Crystal; Symmetry; Case; Theory; Remark; Result; observed
Sc2Se2Te; No. 71; external pressure of 1 GPa; CAM-B3LYP; -; calculated lowest direct bandgap 4.744 eV; -
CuGa3As2Se2; No. 115; at the lattice parameters of CuAl3As2Se2; N12-SX; -; calculated lowest direct bandgap 1.042 eV; -
Sr2PtO4; No. 65; at the lattice parameters of Ca2PtO4; GW (G0W0@HSE06); -; calculated lowest direct bandgap 3.900 eV; -
CuAlI4; No. 82; -; TPSSh; -; calculated lowest direct bandgap 3.586 eV; -
Ag2GaInO4; No. 164; -; PBEsol0; -; calculated lowest direct bandgap 3.373 eV; -
Al2BAs3; No. 156; -; B3PW91; -; calculated lowest direct bandgap 1.630 eV; -
Ca3SeC3; No. 65; uniaxial [010] strain of +1.5%, laterally clamped; HSE06; -; "calculated lowest direct bandgap 1.071 eV; strain energy 2.463 meV atom⁻¹; uniaxial stress (tension positive) 2.459 GPa"; -
titania(B); No. 12; -; GFN1-xTB (tight binding); -; calculated lowest direct bandgap 2.125 eV; TiO2 (anatase, I41/amd): smallest direct gap 3.98 eV (experiment quoted from earlier work)
HgGaBr4; No. 2; external pressure of 6 GPa; rVV10; -; calculated lowest direct bandgap 2.047 eV; -
ilmenite-type LiNbO3; R-3; -; HSE06; -; calculated lowest direct bandgap 5.509 eV; LiNbO3 (R3c): smallest direct gap 3.9 eV (single crystal, 298 K, direct transition)
Li2SrSe2; P-3m1; -; HSE06; -; calculated lowest direct bandgap 4.084 eV; -
scheelite-type barium molybdate(VI); -; -; r2SCAN; -; calculated lowest direct bandgap 4.462 eV; optical gap 4.3 eV (scheelite, powder, solid-state synthesis at 900 C, crystallite size 154 nm, UV-Vis absorption)
SrCdO2; No. 152; -; M06-SX; -; calculated lowest direct bandgap 3.040 eV; -
CsPbBr3 (cesium lead tribromide); No. 167; -; HSE06; -; calculated lowest direct bandgap 2.663 eV; -
GaAsSiS; No. 156; -; evGW@r²SCAN; -; calculated lowest direct bandgap 2.593 eV; -
Sr2ScNbO6; R-3; -; vdW-DF3-opt2; -; calculated lowest direct bandgap 3.165 eV; -
BiTeF; No. 156; under uniaxial strain of +0.8% in the [11-20] direction; LDA; doubtful: it relaxed to a cell whose proportions differ from the given one's by over 8%; calculated lowest direct bandgap 1.134 eV; -
Al3As2Sb; No. 119; -; DD-PBE0; -; calculated lowest direct bandgap 1.657 eV; -
MgZn2O3; No. 119; -; HSE06; -; calculated lowest direct bandgap 3.037 eV; MgZn2O3 (alloy, P63mc): band gap 3.99 eV (film, optical transmission)
Rb3ScBr6; No. 148; -; LAK; -; calculated lowest direct bandgap 4.072 eV; -
θ-aluminium oxide; -; external pressure of 4.5 GPa; HSE06; -; calculated lowest direct bandgap 7.106 eV; Al2O3 (α (sapphire), R-3c) at ambient pressure: band gap 8.8 eV
Si3GeC6; No. 8; +0.75% (100) biaxial strain; PBEsol; -; calculated lowest direct bandgap 0.891 eV; -
In2GaAlP4; No. 8; -; GW (G0W0@HSE06); -; calculated lowest direct bandgap 2.171 eV; -
CsAuCdSe2; No. 67; +0.75% (001) biaxial strain; HSE06; -; calculated lowest direct bandgap 3.180 eV; -
Na2LiAg3C6; No. 155; -; PBEsol; -; calculated lowest direct bandgap 2.335 eV; -
CdHgS2; No. 8; -; DD-RSH-CAM; -; calculated lowest direct bandgap 1.452 eV; -
Hg3GeSe4; C2; -; HSE06+D3(BJ); -; "calculated lowest direct bandgap 2.334 eV; hole effective mass (harmonic mean over directions) 0.878 m0; Hill shear modulus 8.51 GPa; Young's modulus E in the Hill approximation 22.52 GPa; νH 0.323"; -
zinc-blende CdTe; F-43m; +1.6% uniaxial strain along [110]; DD-RSH-CAM+SOC; -; calculated lowest direct bandgap 1.446 eV; unstrained CdTe (sphalerite, F-43m): band gap 1.5 eV (at Γ)
AgAlS2 (silver aluminum disulfide); No. 115; -; HSE06; -; calculated lowest direct bandgap 2.720 eV; AgAlS2 (chalcopyrite, I-42d): band gap 3.13 eV
MgSnBr6; No. 148; -; LDA; -; calculated lowest direct bandgap 1.120 eV; -
GaO (gallium(II) oxide); No. 44; under uniaxial strain of -0.5% in the [010] direction; HSE06; -; calculated lowest direct bandgap 2.845 eV; -
2H-barium nickel trioxide; No. 194; +3% (0001) biaxial strain; r²SCAN50; -; calculated lowest direct bandgap 6.078 eV; -